Calculated properties

Crystal; Symmetry; Case; experiment; Method; Remark; Result
ordered In0.2Ga0.8P; No. 119; -; -; GFN1-xTB (tight binding); -; min. optical phonon freq. at Γ (imag. as negative) 57.22 cm⁻¹
In2AlGa3P6; No. 1; -; -; DFT-r2SCAN; -; "directionally averaged hole effective mass (harmonic mean) 0.240 m_e; max. Γ phonon freq. (computed cell) 435.8 cm⁻¹; formation energy referenced to the Cc phases of InAl2P3 and InGa2P3 1.263 meV atom⁻¹"
VHfTaC3; No. 164; -; -; PET-OMAD-S (machine-learned potential); without LO-TO splitting; maximum zone-center phonon frequency (no LO-TO splitting) 704 cm⁻¹
PtPdPb4; No. 123; -; -; HISS; -; incompressibility 76 GPa
HfNbZnC; No. 164; -; -; DFT-PBEsol; -; ΔH_f -0.48 eV/atom
MoSi2-type Ti2Pd; -; -; volume = 16.00 Å³/atom (diffraction); vdW-DF3-opt2; -; atomic volume 15.8 Å^3/atom
CdTiWO6; No. 149; -; -; B3LYP; -; "stiffness matrix element C33 132.6 GPa; stiffness matrix element C44 30.99 GPa; VRH Poisson's ratio 0.326; longitudinal sound speed in the polycrystalline material 5.409 km/s; aggregate shear-wave velocity V_S 2.751 km/s; elastic Debye temperature θ_D 395.7 K"
Cu2CdGeSeSTe2; No. 8; -; -; MACE-MPA-0 (machine-learned potential); -; atomic volume 25.8 Å^3/atom
Cd2In2O5; No. 160; -; -; MACE-MPA-0 (machine-learned potential); -; "Hill shear modulus 26.12 GPa; Young's modulus E in the Hill approximation 72.92 GPa; stiffness matrix element C11 157.9 GPa; stiffness matrix element C12 118.4 GPa; stiffness matrix element C13 79.58 GPa; stiffness matrix element C33 179.4 GPa"
LaYGeMoO8; I-4; -; -; LC-ωPBE; -; theoretical VBM–CBM gap 9.73 eV
ZrNbGaC; No. 187; -; -; r2SCAN+SOC; -; atomic volume 15.6 Å^3/atom
PdAu2Sn4; No. 166; +1% uniaxial strain along [0001]; -; DFT-PBEsol; -; min. optical phonon freq. at Γ (imag. as negative) 28.82 cm⁻¹
Mg4Cd2Te3S3; No. 1; -; -; PET-OMAD-S+D3(BJ) (machine-learned potential); without LO-TO splitting; maximum zone-center phonon frequency (no LO-TO splitting) 364 cm⁻¹
ordered Cs0.5K0.5PO2; No. 5; -; -; DFT-HSE06; -; theoretical direct gap E_g,dir 4.052 eV
Mg2AlTaO6; No. 225; -; -; DFT-HSE06; -; theoretical direct gap E_g,dir 3.135 eV
Na2PdC2; P-3m1; -3.6% uniaxial strain along [0001], other dimensions held; unstrained Na2PdC2 (P-3m1): smallest direct gap = 2.09 eV (powder, diffuse reflectance); HSE12s; -; theoretical direct gap E_g,dir 1.570 eV
Ti2SiN; No. 194; -; -; PET-MAD-S 1.6 (machine-learned potential); without LO-TO splitting; maximum zone-center phonon frequency (no LO-TO splitting) 560 cm⁻¹
ordered Sc0.5Al0.5N; No. 123; +3.6% biaxial strain in the (001) plane; -; GW (G0W0 from PBE); -; theoretical direct gap E_g,dir 1.772 eV
Ge4F4I3Br; Cm; -; -; r2SCAN+rVV10; -; atomic volume 24.7 Å^3/atom
NaCuHgSiS4; I-4; -; -; DFT-r2SCAN; -; atomic volume 21.5 Å^3/atom
BaSi2; No. 186; -; -; DFT-r2SCAN; doubtful; "ab-plane electron-phonon resistivity at 300 K 61.43 μΩ cm; phonon contribution to the c-axis resistivity at 300 K 64.40 μΩ cm; total EPC strength λ 0.166; electronic mean free path at T = 300 K 12.90 nm"
CsRbLa2O4; P-6m2; +3% biaxial strain in the (0001) plane, other dimensions held; -; DFT-HSE06; -; theoretical VBM–CBM gap 4.42 eV
cubic MnZrF6; No. 225; -; -; AM05; -; atomic volume 17.5 Å^3/atom
BaBePH; P3m1; -; -; DFT-PBEsol; -; "stiffness matrix element C33 110.8 GPa; stiffness matrix element C44 55.43 GPa; VRH Poisson's ratio 0.200; longitudinal sound speed in the polycrystalline material 5.378 km/s; aggregate shear-wave velocity V_S 3.292 km/s; elastic Debye temperature θ_D 423.1 K"
Pb2MgSnTe4; No. 99; -; -; DFT-r2SCAN; -; min. optical phonon freq. at Γ (imag. as negative) -65.33 cm⁻¹
Ti2CrH2; No. 139; -; -; DFT-PBEsol; -; atomic volume 9.6 Å^3/atom
AsSCl; P21/m; -; -; HSE06+D3; -; min. optical phonon freq. at Γ (imag. as negative) -120.1 cm⁻¹
W2IrNi; No. 25; +3% uniaxial strain along [100]; -; DFT-r2SCAN; -; atomic volume 14.3 Å^3/atom
SrGa2B2O7; No. 155; -; -; DFT-PBEsol; -; "min. optical phonon freq. at Γ (imag. as negative) -70.59 cm⁻¹; average high-frequency dielectric constant 2.700; directionally averaged long-wavelength refractive index 1.643; birefringence (n_e − n_o) -0.046"
GaAlN2; R-3m; -; "Al0.5Ga0.5N (alloy, P63mc): electron mobility = 33.6 cm²/(V s) (film, doped, 1.4e+18 carriers per cm³, 295 K, Hall mobility, van der Pauw Hall effect), electron mobility = 74 cm²/(V s) (film, 4.4e+18 carriers per cm³, n-type, Si-In co-doped); Al0.5Ga0.5N (alloy, wurtzite, P63mc): hole mobility = 2.7 cm²/(V s) (film, 2.2e+17 carriers per cm³, p-type, Mg-doped, on AlN/sapphire template)"; PBEsol on HSE06 bands + SOC; -; "isotropic average of the electron mobility at T = 300 K 559.9 cm²/Vs; μ_n (⊥ c, T = 300 K) 533.9 cm²/Vs; electron mobility parallel to c at 300 K 611.9 cm²/Vs; μ_h (300 K, directional average) 43.54 cm²/Vs; basal-plane hole mobility at 300 K 41.95 cm²/Vs; μ_h (∥ c, 300 K) 46.73 cm²/Vs"
YLuNi2Sb2; P-4m2; 2 + 2 superlattice; -; DFT-PBEsol; -; "directionally averaged lattice thermal conductivity κ_L at 300 K 6.409 W m⁻¹ K⁻¹; lattice thermal conductivity perpendicular to the c axis at 300 K 6.937 W m⁻¹ K⁻¹; phonon thermal conductivity along the c-axis at 300 K 5.353 W m⁻¹ K⁻¹; directionally averaged lattice thermal conductivity at 300 K without isotope scattering 6.496 W m⁻¹ K⁻¹"
V3Ni2; I4/mmm; +2% uniaxial strain along [001], other dimensions held; -; vdW-DF3-opt1; -; theoretical VBM–CBM gap 0.00 eV